Simulation summary

formula & symmetry & system & method & remark & theoretical band gap [eV] & expt. \\
\hline
trigonal VCrBa₂S₆ & P3̄m1 & constrained to the Ba₂TiVS₆ lattice & WC & - & 0.0 & - \\
IrNi2Cu2Al5 & Cm & - & DFT (r2SCAN) & - & 0.0 & - \\
orthorhombic ZnGeO₂ & Cmc2₁ & - & revPBE & - & 1.3 & - \\
tetragonal SrLi₂GeS₄ & I4̄2m & (001) in-plane biaxial strain of +1.6% & DFT (LDA) & - & 1.9 & unstrained SrLi2GeS4 (tetragonal, I-42m): band gap = 3.75 eV \\
rhombohedral InNaClI & R3m & under 2 GPa & DFT (LDA) & - & 1.7 & - \\
rhombohedral Ge₃Si & R3m & (0001) in-plane biaxial strain of -1.5% & GFN1-xTB (tight binding) & doubtful: the gap is so narrow that the bands may be crossed or inverted & 0.0 & - \\
delta-Al₃Ni₂ & - & - & DFT-PBE & - & 0.0 & - \\
hexagonal ReAsF & P6̄m2 & under 0.5 GPa & DFT (LDA) & - & 0.0 & - \\
monoclinic ZrSe₂ & P2₁/c & - & HSE06@PBE & - & 1.1 & ZrSe2 (1T, P-3m1): band gap = 1.2 eV \\
C-type Lu₂Si₂O₇ & - & +3% (001) biaxial strain, out-of-plane dimension fixed & DFT-PBE & - & 4.5 & unstrained Lu2Si2O7 (C2/m): optical gap = 7.15 eV (10 K, exciton peak in synchrotron VUV luminescence excitation) \\
lithium niobate-type FeTiO₃ & - & uniaxially strained by +0.8% along [0001] & DFT-PBE & - & 0.0 & - \\
tetragonal Ti₄CaSrBa₂O₁₂ & I4/mmm & (110) in-plane biaxial strain of +1% & DFT (LDA) & - & 1.8 & - \\
BiSbS₃ & - & ultrathin sheet, constrained to the BiSbSe₃ lattice & GLLB-SC & - & 1.4 & - \\
CrMoN2 & P-3m1 & -1.2% biaxial strain in the (0001) plane & DFT (LDA) & doubtful & 0.0 & - \\
monoclinic PtHfSe₄ & P2/m & uniaxially strained by +1.5% along [001] & PBE+D3(BJ) & doubtful: the gap is so narrow that the bands may be crossed or inverted & 0.1 & - \\
orthorhombic Zn₆Mn & Cmmm & - & DFT-PBEsol & - & 0.0 & - \\